Calculated properties

ZnHfO3 in Pnma
functional: PBEsol
volume per atom: 11 A^3/atom

Ge1 In2 Mg1 N4 in I-42m
functional: LDA
volume per atom: 13 A^3/atom

Br1 Ca1 I2 K1 in P1
functional: MS-PBEl
volume per atom: 46 A^3/atom

Al1 O1 S3 W1 in P-1
functional: PET-OMAD-S (machine-learned potential)
volume per atom: 17 A^3/atom

In3GaAl2N6 in P3m1
functional: optPBE-vdW
volume per atom: 14 A^3/atom

MoCuAl4 in I4/mmm
functional: r2SCAN
volume per atom: 18 A^3/atom

Au1 P1 S2 in Pm
functional: r2SCAN+D4
volume per atom: 22 A^3/atom

Ga1 Ge1 Mn1 in P4/nmm, biaxial ε_∥ = -3.6%, (100) plane
functional: HISS
remark: doubtful
volume per atom: 17 A^3/atom

VCoSi in F-43m, +0.8% biaxial strain in the (001) plane
functional: r2SCAN
volume per atom: 13 A^3/atom
experiment: unstrained VCoSi (Pnma): volume 12.23 Å³/atom (293 K, diffraction)

Ba1 Cd1 Ga1 Ge2 in I-4m2
functional: r2SCAN
volume per atom: 24 A^3/atom

Ga2 Se2 Te1 in I41md
functional: HSE06
volume per atom: 29 A^3/atom
experiment: volume 28.26 Å³/atom (diffraction)

Ag1 Au2 Ca1 Zn2 in P-3m1, biaxial ε_∥ = -3%, (0001) plane
functional: LDA
volume per atom: 18 A^3/atom

Hf1 O3 Pb1 in Cm
functional: PBEsol
volume per atom: 14 A^3/atom
experiment: Hf1 O3 Pb1 (Pbam): volume 13.97 Å³/atom (diffraction)

Hf2 N1 in Pnnm
functional: optPBE-vdW
volume per atom: 16 A^3/atom

SnPb2SiO8 in Cmmm
functional: SG4
volume per atom: 12 A^3/atom

ordered Cd0.2Zn0.8Se0.4Te0.6 in R3m, [1-100] axis strained uniaxially by -2%
functional: PET-OMat-S (machine-learned potential)
volume per atom: 28 A^3/atom